zinc-blende HgSe (F-43m)
functional: PBE+D4
remark: doubtful
longitudinal sound velocity v$_l$ (polycrystalline): 2.803 km/s
S-wave velocity of the polycrystalline material: 1.138 km/s
Θ$_D$ (elastic): 123.7 K
experiment: Debye temperature = 151 K (from elastic constants, 10 MHz pulse-echo elastic constants)

Mg3ZnS3Te (Amm2)
functional: PBE
longitudinal sound velocity v$_l$ (polycrystalline): 5.040 km/s
S-wave velocity of the polycrystalline material: 2.531 km/s
Θ$_D$ (elastic): 290.0 K

Cd$_3$MgZn$_2$Te$_6$ (P31m)
functional: PBEsol
longitudinal sound velocity v$_l$ (polycrystalline): 3.401 km/s
S-wave velocity of the polycrystalline material: 1.686 km/s
Θ$_D$ (elastic): 177.7 K

zinc-blende HgTe
functional: LDA
remark: doubtful
longitudinal sound velocity v$_l$ (polycrystalline): 2.788 km/s
S-wave velocity of the polycrystalline material: 1.221 km/s
Θ$_D$ (elastic): 127.7 K
experiment: longitudinal speed of sound = 2.76 km/s (298 K), Debye temperature = 142 K (zinc blende, from elastic constants)